Simulation summary

Calculations on ordered Sn0.5Si0.5C [R3m, no. 160] with DFT (PBE) yield an average volume per atom of 13.9 A^3/atom.
Calculations on CaCdZn [Ima2, no. 46] ((001) plane strained biaxially by +3%) with DFT (PBE) yield an average volume per atom of 24.9 A^3/atom.
Experimentally, Al2Cu (I4/mcm) has a volume of 14.96 Å³/atom (diffraction). Calculations on fluorite-type Al2Cu (input cell with Fm-3m symmetry) with DFT-LDA yield an average volume per atom of 15.3 A^3/atom.
Calculations on CaCdZnSb2 [P3m1, no. 156] ((0001) plane strained biaxially by -2%) with DFT (PBE) yield an average volume per atom of 27.3 A^3/atom.
Calculations on NaSr2SiI [P4mm] with r2SCAN meta-GGA yield an average volume per atom of 43.5 A^3/atom.
Experimentally, unstrained PtSe2 (P-3m1) has a volume of 20.18 Å³/atom (diffraction). With rev-vdW-DF2, we obtain for 1T-platinum diselenide ((0001) plane strained biaxially by -3%) an average volume per atom of 21.1 A^3/atom.
Measurements on unstrained CdTe (F-43m) find a volume of 34.01 Å³/atom (diffraction). Calculations on cadmium telluride (CdTe) (ε_[001] = +3.6%, uniaxial) with rSCAN yield an average volume per atom of 35.6 A^3/atom.
With GFN1-xTB (tight binding), we obtain for W2Mo2S7Se [P3m1] (at 1 GPa) (remark: doubtful: it relaxed to a cell whose proportions differ from the given one's by over 8%) an average volume per atom of 17.2 A^3/atom.